Task: estimate the PBE0 result for Zr3SiO8 (I-42m).
Answer: cell volume per atom 10.6 Å³/atom

Q: What does r2SCAN give for ScRh3Ge2 (P63/mmc)?
A: The cell volume per atom is 15.1 Å³/atom.

Q: What does r²SCAN+rVV10 give for MgHg2Cd2Te5 (I-4m2, no. 119)?
A: The cell volume per atom is 34.4 Å³/atom.

Q: What does r2SCAN give for YPd2Si2 (I4/mmm, no. 139)?
A: The cell volume per atom is 17.0 Å³/atom.

Q: What does r2SCAN give for RhPt3 (I4/mmm)?
A: The cell volume per atom is 15.0 Å³/atom.

Q: What does r²SCAN+rVV10 give for In2Ge2Te (R-3m, no. 166)?
A: The cell volume per atom is 30.6 Å³/atom.

Task: estimate the r²SCAN+rVV10 result for Li2SnSiS4 (I-42m, no. 121).
Answer: cell volume per atom 19.6 Å³/atom

Q: What does r2SCAN give for Ti16Si31As (C2, no. 5)?
A: The cell volume per atom is 14.0 Å³/atom.

Q: What does r2SCAN give for In17Sn12 (I-43m)?
A: The cell volume per atom is 27.6 Å³/atom.

Experiment gives Sb2Te2Se (R-3m) a volume of 30.32 Å³/atom (302 K, diffraction).
Q: What does r²SCAN+rVV10 give for tetradymite-type Sb2Te2Se?
A: The cell volume per atom is 31.2 Å³/atom.

Q: What does r²SCAN+U give for Mg14HgFeSi8O32 (P-1)?
A: The cell volume per atom is 10.6 Å³/atom.

Q: What does B3LYP give for Cu16ScAl15Se24S8 (P1, no. 1)?
A: The cell volume per atom is 22.2 Å³/atom.

Task: estimate the r2SCAN result for tetragonal double perovskite Sr2CdWO6 (I4/m, no. 87).
Answer: cell volume per atom 13.6 Å³/atom

Q: What does r2SCAN give for Ti3P-type Ta3Si?
A: The cell volume per atom is 16.8 Å³/atom.

In the lab, LaGe (Cmcm) shows a volume of 26.46 Å³/atom (diffraction).
Q: What does r2SCAN give for LaGe (Pnma, no. 62)?
A: The cell volume per atom is 26.9 Å³/atom.

Task: estimate the r2SCAN result for HfSeI (P4_2/mmc, no. 131).
Answer: cell volume per atom 27.9 Å³/atom